[AM05] Mg5ZnS2Te4 (P3m1, #156): average volume per atom = 29.5 Å³ per atom
[PET-OMat-S (machine-learned potential)] LaTeO3F (P-1, #2), under uniaxial strain of +0.5% in the [100] direction: average volume per atom = 20.6 Å³ per atom
[DFT-LDA] Sr2CuO3 (Immm, #71), (010) in-plane biaxial strain of -2%: average volume per atom = 13.4 Å³ per atom [experimental value: unstrained Sr2CuO3 (Immm): volume = 14.54 Å³/atom (diffraction)]
[optB86b-vdW] zinc-blende ZnO, under uniaxial strain of -2.4% in the [110] direction: average volume per atom = 12.0 Å³ per atom [experimental value: unstrained ZnO (P63mc): volume = 11.80 Å³/atom (diffraction)]
[BEEF-vdW] BaPd2Ga (R-3m, #166): average volume per atom = 24.5 Å³ per atom
[PET-MAD-S 1.6+D3(BJ) (machine-learned potential)] BaYAgSe3 (Cmcm, #63): average volume per atom = 26.7 Å³ per atom [experimental value: volume = 26.36 Å³/atom (diffraction)]
[r²SCAN] In2AlPAs2 (Cm, #8): average volume per atom = 25.5 Å³ per atom
[PET-OMAD-S (machine-learned potential)] Ba2CaSi6 (R-3, #148): average volume per atom = 23.5 Å³ per atom